Computed values

| Formula | Space group | System | experimental value | Method | Remark | Result |
|---|---|---|---|---|---|---|
| AlGaO₃ | R3m, rhombohedral | biaxial ε_∥ = +0.5%, (0001) plane | AlGaO3 (alloy, R-3c): band gap 6.45 eV (film, XPS energy-loss onset) | GW (G0W0@PBE) | - | calculated minimum vertical band gap 3.851 eV |
| Zr2VCN2 | P3m1 | - | - | GGA-PBEsol | - | elastic stiffness constant C33 453.5 GPa; elastic stiffness constant C44 194.7 GPa; Drude ħω_p (rms average over x, y and z) 4.393 eV; Drude plasma frequency for light polarized in the basal plane 4.500 eV; Drude plasma energy ħω_p along the c axis 4.170 eV; directionally averaged resistivity–mean free path product 12.44 10⁻¹⁶ Ω m² |
| MgAl2GeN4 | I-4 | on the lattice of MgGa2GeN4 | - | vdW-DF-cx | doubtful | m_h* (harmonic average over directions) 1.572 m_e |
| KNa | Pm-3m, cubic | - | - | GGA-PBEsol | - | calculated E_gap 0.0 eV |
| In2Ni | I4/mcm | - | - | GGA-PBEsol | without LO-TO splitting | top zone-centre optical mode 207 1/cm |
| GaN | - | uniaxial [0001] strain of -3%, laterally clamped | - | GGA-PBEsol | - | mean NN distance 1.923 Å; shortest center-to-vertex distance in the Ga coordination polyhedron 1.923 Å; longest Ga–X distance (X = first-shell neighbor) 1.930 Å |
| Ag₂AuGe | F-43m, cubic | - | - | PBEsol+D3(BJ) | - | near-Fermi-level density of states (DOS, window half-width ≈ 0.2 eV) 0.190 states/eV per atom; mean magnitude of the group velocity on the Fermi surface 10.62 10⁵ m/s |
| Cu3Au-type Cu₃Pt | - | uniaxial strain ε = -1.2% along [001] | - | MEAM (force field) | without LO-TO splitting | top zone-centre optical mode 204 1/cm |
| rock salt CTi | Fm-3m, cubic | uniaxial strain ε = -1% along [111] | unstrained CTi (Fm-3m): volume 10.13 Å³/atom (diffraction) | GFN1-xTB (tight binding) | - | volume per atom 10 Å^3/atom |
| BPS4 | I-4 | - | - | GGA-PBE | - | E_form -0.3 eV/atom |
| H₂Ti | I4/mmm, tetragonal | in the ZrH₂ lattice | - | DFT-LDA | - | near-Fermi-level density of states (DOS, window half-width ≈ 0.2 eV) 0.408 states/eV per atom; mean magnitude of the group velocity on the Fermi surface 2.315 10⁵ m/s; Drude ħω_p (rms average over x, y and z) 2.674 eV; Drude plasma frequency for light polarized in the basal plane 2.595 eV; Drude plasma energy ħω_p along the c axis 2.827 eV; directionally averaged resistivity–mean free path product 20.23 10⁻¹⁶ Ω m² |
| α-NaFeO2-type BiKS₂ | - | - | - | GGA-PBEsol | - | G_Hill 24.55 GPa; Young's modulus (Voigt–Reuss–Hill average) 61.56 GPa; elastic stiffness constant C11 80.73 GPa; elastic stiffness constant C12 22.46 GPa; elastic stiffness constant C13 26.42 GPa |
| K₈Se₃Te | Pm-3m, cubic | - | - | GGA-PBEsol | - | G_Hill 8.19 GPa; Young's modulus (Voigt–Reuss–Hill average) 21.09 GPa; highest zone-center phonon frequency of the computed cell 154.0 1/cm; mixing energy relative to K₂Te and K₂Se in the Fm-3m structure 6.234 meV/atom; ν_VRH 0.287; polycrystalline longitudinal sound velocity 3.362 km s⁻¹ |
| CdSe₂Zn | R3m, rhombohedral | - | - | GGA-PBE | - | volume per atom 26 Å^3/atom |
| wurtzite BP | P63mc | - | - | WC | - | m_h* (harmonic average over directions) 0.365 m_e |
| YInN2 | R-3m | - | - | GGA-PBEsol | doubtful | one-third of the trace of the high-frequency dielectric tensor 9.914; average lattice thermal conductivity at room temperature 7.367 W/m-K; lattice contribution to the thermal conductivity normal to the c axis at room temperature 8.308 W/m-K; κ_L,c(300 K) 5.485 W/m-K; mean κ_lat of the monoisotopic crystal at room temperature 7.371 W/m-K; directionally averaged long-wavelength refractive index 3.149 |